Calculated properties

K2NaBP2 in C2/m
functional: r2SCAN+rVV10
calculated Eg (direct): 2.28 eV

CIr3Y in Pm-3m, #221
functional: DFT (PBEsol)
E_f: -0.22 eV atom⁻¹

InS2Ta in P-6m2, #187
functional: DFT (r2SCAN)
average volume per atom: 20.5 Å³/atom

AuCsRb in Cmcm, #63
functional: DFT (r2SCAN)
volumetric mass density: 4.23 g/cc
formation energy ΔEcp relative to the most competing phases: 26 meV atom⁻¹
E_coh per atom: 1.84 eV atom⁻¹
electronic DOS g(EF): 0.53 per eV per atom

I2Pb2Se in R-3m, #166
functional: r2SCAN+rVV10
lowest zone-center optical phonon frequency: 39 cm-1
wavenumber of the highest vibrational mode at the Brillouin zone center with TO–LO splitting: 150 cm-1
average frequency ω_avg of the polar lattice vibrations: 54 cm-1

Cs2F4Hg in I4/mmm, #139
functional: DFT (r2SCAN)
net magnetization: 0.00 μB per atom

CaN2Ta in R-3m, #166
functional: DFT (r2SCAN)
E_f: -1.44 eV atom⁻¹
observed: formation enthalpy -643.7 kJ/mol (powder, high-temperature oxide melt drop solution calorimetry)

L12 Al3Mg
functional: PBEsol with the coupling to phonons
γ: 4.81 mJ/(mol K²)